First-principles data

crystal; symmetry; case; method; remark; result; measured
tetragonal CdCuMgSe4Zn; I-4; -; GGA-PBEsol; -; atomic volume 23.9 Å³ per atom; -
tetragonal CuGaHg2S4; I-4; -; r2SCAN+D3(BJ)-ATM; -; enthalpy of formation -0.52 eV atom⁻¹; -
HfCo2Au; P4/mmm; -; PBEsol+DMFT; -; "largest long-lived d-shell local moment in the paramagnetic state 0.373 μ_B; max. d-shell μ_inst 1.444 μ_B; mass enhancement m*/m 1.728"; -
trigonal lithium indium telluride (LiInTe2); P-3m1; -; LDA; -; bulk modulus B 39 GPa; -
rhombohedral AgI6InNaY; R3; +2% biaxial strain in the (0001) plane; r²SCAN; -; lowest optical-branch frequency at the BZ center (negative for an imaginary mode) 27.64 cm-1; -
EuAgSeF; P4/nmm; +2% uniaxial strain along [110]; HSE; -; magnetic moment 1.75 μB per atom; -
tetragonal Ag2GeMgS4; P-42m; -; r2SCAN+D3(BJ); -; computed energy gap 0.94 eV; -
monoclinic MgO4Os; P2/c; -; r²SCAN; -; enthalpy of formation -1.69 eV atom⁻¹; -
Al; Cmcm; -; GGA-PBEsol; -; computed energy gap 0.00 eV; Al (Fm-3m): band gap 0 eV (a metal, no gap)
rhombohedral Bi2CaLi4; R-3m; -; r²SCAN; -; atomic volume 23.1 Å³ per atom; -
osbornite (titanium mononitride); -; -2% biaxial strain in the (111) plane; LDA; -; "electronic DOS in a window of about ±0.2 eV centered on the Fermi energy 0.379 states/eV per atom; average band velocity magnitude at EF 7.553 10⁵ m/s; strain-induced change in total energy 14.36 meV per atom; mean in-plane stress σ∥ (positive = tensile) -13.22 GPa"; -
monoclinic Ca3O8Ta2; C2/m; -; r²SCAN; -; total (electronic + ionic) dielectric constant 16.0; -
1T-hafnium diselenide; P-3m1; -2.4% uniaxial strain along [11-20], other dimensions held; PBE0; -; computed lowest direct bandgap 2.735 eV; unstrained HfSe2 (1T, P-3m1): smallest direct gap 2.02 eV (reflectivity)
monoclinic ClHg3I2P; Pm; -; GGA-PBEsol; doubtful; "average ε∞ 8.799; polarization-averaged long-wavelength refractive index 2.966"; -
PdPbF6; R-3m; -; PET-MAD-S 1.6 (machine-learned potential); -; lowest optical-branch frequency at the BZ center (negative for an imaginary mode) -88.37 cm-1; -
trigonal Be4Mg2S3Se3; P3m1; -; PET-MAD-S 1.6 (machine-learned potential); -; "polycrystalline shear modulus in the Voigt-Reuss-Hill approximation 36.49 GPa; Young's modulus (Voigt–Reuss–Hill average) 93.09 GPa; C11 121.4 GPa; C12 43.79 GPa; C13 33.47 GPa; C33 159.6 GPa"; -